Calculations on Chevrel-phase NpMo6Se8 (space group R-3) with DFT-HSE06 yield a largest single-site spin moment (m_max) of 3.321 Bohr magnetons.
Calculations on rhombohedral C6H18Cr2N12 (space group R-3) (uniaxially strained by -1.6% along [1-100]) with DFT-r2SCAN yield a largest single-site spin moment (m_max) of 2.698 Bohr magnetons.
Calculations on rhombohedral Fe2S3 (space group R-3) with PBEsol+SOC yield a largest single-site spin moment (m_max) of 0.859 Bohr magnetons and a maximum absolute site-resolved orbital moment m_orb of 0.071 Bohr magnetons.
With DFT-HSE06, we obtain for GdCuSTe (space group R-3m) (+1% uniaxial strain along [0001], other dimensions held) a largest single-site spin moment (m_max) of 6.871 Bohr magnetons.
With DFT-PBEsol, we obtain for rhombohedral NiPtF6 (space group R-3) a largest single-site spin moment (m_max) of 1.630 Bohr magnetons.
With DFT-PBEsol, we obtain for Rb2NiBr5 (space group I4mm) a largest single-site spin moment (m_max) of 0.636 Bohr magnetons.
With DFT-HSE06, we obtain for orthorhombic CaNi2O3 (space group Pmmn) (lattice parameters set to CaCu2O3 values) a largest single-site spin moment (m_max) of 0.031 Bohr magnetons.
With DFT-PBEsol, we obtain for LaMoO4 (space group I41/a) a largest single-site spin moment (m_max) of 0.410 Bohr magnetons.
With WC+U, we obtain for tetragonal Mg4VO5 (space group I4/m) (uud spin arrangement) a largest single-site spin moment (m_max) of 2.458 Bohr magnetons and a ΔE vs. the state converged from a ferromagnetic initial guess of -27.33 meV per V atom.
With TASK, we obtain for VF4 (space group P21/c) (spins ferromagnetic) a largest single-site spin moment (m_max) of 1.098 Bohr magnetons.
Calculations on cubic CsRbCdNiF6 (space group F-43m) (AFM, alternating (001) planes) with AM05 yield a largest single-site spin moment (m_max) of 1.634 Bohr magnetons.
Calculations on trigonal Na2MoF6 (space group P-31m) (+1.5% biaxial strain parallel to (10-10), zero out-of-plane strain) with DFT-HSE06 yield a largest single-site spin moment (m_max) of 1.738 Bohr magnetons.
Calculations on monoclinic RhSeSO8 (space group Cm) (external pressure of 8 GPa) with vdW-DF-C09 yield a largest single-site spin moment (m_max) of 0.493 Bohr magnetons.
With DFT (LDA), we obtain for tetragonal Li2BaCrO4 (space group I-42m) (parallel spins) a largest single-site spin moment (m_max) of 1.531 Bohr magnetons.
With DFT (LDA), we obtain for Ca2MnSbO6 (space group C2/m) (+3.6% shear strain between [001] and [010]) (remark: not the ground state) a largest single-site spin moment (m_max) of 3.768 Bohr magnetons.
With DFT-r2SCAN, we obtain for CrVO4 (space group C2/m) (remark: doubtful) a largest single-site spin moment (m_max) of 2.402 Bohr magnetons. In the lab, CrVO4 (Cmcm) shows an ordered moment of 2.1 μB (powder, for Cr, 4.2 K, low-resolution neutron diffraction).
With WC, we obtain for cubic NaUO3 (space group Pm-3m) a largest single-site spin moment (m_max) of 0.958 Bohr magnetons. In experiments on NaUO3 (Pnma), the ordered moment is 0.2 μB (for U, roughly, at a low temperature, by neutron diffraction, on a powder).
Calculations on rhombohedral LiFeSn2O6 (space group R3) (parallel spins) with DFT-r2SCAN yield a largest single-site spin moment (m_max) of 4.097 Bohr magnetons.
Calculations on Mg2MnTeO6 (space group P1) (spins up-up-down) with optB86b-vdW+U yield a largest single-site spin moment (m_max) of 4.613 Bohr magnetons.
With HISS, we obtain for monoclinic HfVSe2Te2 (space group Cm) a largest single-site spin moment (m_max) of 1.914 Bohr magnetons.
Calculations on CuP2VS6 (space group P2/c) with M06-SX (remark: not the ground state) yield a largest single-site spin moment (m_max) of 1.997 Bohr magnetons.
Calculations on AcRuCoO6 (space group P-31m) with optPBE-vdW yield a largest single-site spin moment (m_max) of 0.734 Bohr magnetons.
With TASK, we obtain for MnLi2SiTe4 (space group I-42m) a largest single-site spin moment (m_max) of 4.497 Bohr magnetons.
With DFT-PBEsol, we obtain for La2FeAlO6 (space group C2/m) (+3% biaxial strain in the (001) plane, other dimensions held) a largest single-site spin moment (m_max) of 3.964 Bohr magnetons, an E(ε) − E(0) of 24.68 meV per atom and an avg. in-plane stress (+ = tension) of 11.10 GPa.